MgInCrO4 [Imma] | r²SCANh | cell volume per atom: 11 A^3/atom
Ba<sub>7</sub>TiW<sub>8</sub>O<sub>32</sub> [No. 82], (105) surface plane | DFT-r2SCAN (remark: perhaps lowered by a distortion) | γ<sub>surf</sub>: 0.5 J m-2
NaSbTe<sub>2</sub> [No. 166] | DFT-HSE06 | theoretical energy gap: 1.1 eV [observed: NaSbTe2 (alloy, Fm-3m): band gap = 0.47 eV]
Tl<sub>2</sub>SbAsO<sub>6</sub> [No. 146] | r²SCAN+rVV10 | calculated density: 7.13 g/cm³ | E<sub>compound</sub> − E<sub>competing</sub> phases: 13 meV per atom | E<sub>coh</sub>: 4.11 eV/atom
ThGeTe<sub>4</sub> [No. 36] | r²SCAN+rVV10 | cell volume per atom: 34 A^3/atom
BiInO<sub>4</sub> [No. 13] | DFT-r2SCAN | ΔH<sub>f</sub>: -1.3 eV/atom
α-PbSnF4 [P4/nmm] | r²SCAN+rVV10 | cell volume per atom: 16 A^3/atom
Cd2GeSiP4 [I-4] | a search for surface states (r²SCAN) (remark: may differ on a face or cut of like energy) | theoretical extension of empty surface states into the gap from the conduction band edge: 0.53 eV | theoretical band gap narrowing due to occupied surface states: 0.00 eV | theoretical total extent of surface states into the band gap: 0.53 eV
MgScAlO<sub>4</sub> [No. 160] | DFT-r2SCAN | calculated density: 3.54 g/cm³ | E<sub>compound</sub> − E<sub>competing</sub> phases: 54 meV per atom | E<sub>coh</sub>: 6.33 eV/atom
Sc<sub>2</sub>Mn<sub>3</sub>Ir [No. 12], (010) surface plane | DFT-r2SCAN | γ<sub>surf</sub>: 1.9 J m-2
Li<sub>3</sub>Mn<sub>3</sub>Ti<sub>2</sub>O<sub>10</sub> [No. 2], neutral O vacancy (V<sub>O</sub>), O-rich growth conditions | r²SCAN+U | ΔE<sub>f</sub>: 3.3 eV
L12 ScIn3 [Pm-3m] | DFT (LDA) | ΔH<sub>f</sub>: -0.4 eV/atom
niobium diphosphide [No. 12], (001) surface plane | DFT-r2SCAN | γ<sub>surf</sub>: 1.7 J m-2
Nb8Mo7SbO32 [Fmm2] | DFT-HSE06 | cell volume per atom: 12 A^3/atom
ordered Mg<sub>0.5</sub>Hg<sub>0.5</sub>O [No. 166] | r²SCAN+rVV10 | ΔH<sub>f</sub>: -1.7 eV/atom
ordered Ba<sub>0.5</sub>Sr<sub>0.4375</sub>Ca<sub>0.0625</sub>TiO<sub>3</sub> [No. 107], (001) surface plane, alternative termination | DFT-r2SCAN (remark: may be polar) | γ<sub>surf</sub>: 1.2 J m-2